First-principles data

## Mn (Fm3̄m)
DFT (LDA) results
total DOS at the Fermi energy: 1.410 states/eV per atom
Fermi-surface average of vF: 4.270 10⁵ m/s

## CrTi₂ZrC₄ (C2/m), biaxially strained by -0.5% in the (001) plane
DFT-PBEsol results
longest Ti–neighbour distance in the first coordination sphere: 2.221 Å
perpendicular strain ε⊥ along the (001) normal: 0.301 %

## Mn₂Na₂KF₇ (I4/mmm)
PBE+U results
length of lattice vector a: 4.231 Å
unit-cell parameter c: 20.39 Å

## SbAlP₂ (P4̄m2)
DFT-PBE results
V/N: 25 Å^3/atom

## Al₃AsSb₂ (I4̄m2)
DFT-PBE results
ΔEf: -0.3 eV atom⁻¹

## Hf₃NbO₈ (C222), uniaxial [100] strain of +1.6%
DFT-PBEsol results
longest Hf–neighbour distance in the first coordination sphere: 2.113 Å
avg. transverse strain εT: -0.703 %

## BiSbSeTe₂, two-dimensional crystal
DFT-PBEsol results
length of lattice vector a: 4.203 Å
nearest-neighbor distance averaged over all atoms: 2.992 Å
thickness excluding van der Waals radii: 7.115 Å
min. Bi–1NN distance: 3.017 Å
longest Bi–neighbour distance in the first coordination sphere: 3.060 Å

## alpha-SnO (P4/nmm), biaxially strained by -2% in the (001) plane
rVV10 results
energy relative to the unstrained structure: 7.532 meV atom⁻¹
half-trace of the in-plane stress tensor (compression negative): -3.297 GPa

## LuCN (C2/m)
DFT (LDA) results
remark: doubtful: it includes the strain energy of another functional's geometry
ΔEf: -0.7 eV atom⁻¹

## Al₂AsSb (P4̄m2), uniaxial [100] strain of -2%
SevenNet-l3i5 (machine-learned potential) results
energy relative to the unstrained structure: 2.124 meV atom⁻¹
σ_uniaxial (tensile > 0): -1.282 GPa

## Cd₆Se₅Te (R3)
r2SCAN+D3(BJ) results
calculated minimum vertical band gap: 1.089 eV

## In₂SrBaO₅ (Cc), uniaxial [100] strain of +1.5%, laterally clamped
DFT-PBE results
energy relative to the unstrained structure: 1.507 meV atom⁻¹
σ_uniaxial (tensile > 0): 1.903 GPa

## Al3GaO6 (Cm), +4.5% biaxial strain in the (010) plane
DFT-PBEsol results
calculated minimum vertical band gap: 3.238 eV
measured: Al3GaO6 (alloy, R-3c): band gap 7.88 eV (film, XPS energy-loss onset)

## InScN₂ (R3̄m)
DFT-PBEsol results
B0: 195 GPa

## Ge₂SeTe, two-dimensional crystal, ε_biax = +1% in plane
rev-vdW-DF2 results
valence band maximum below the vacuum level: 4.6 eV

## GeS2 (P6222)
DFT (r2SCAN) results
electron effective mass: 0.21 m_e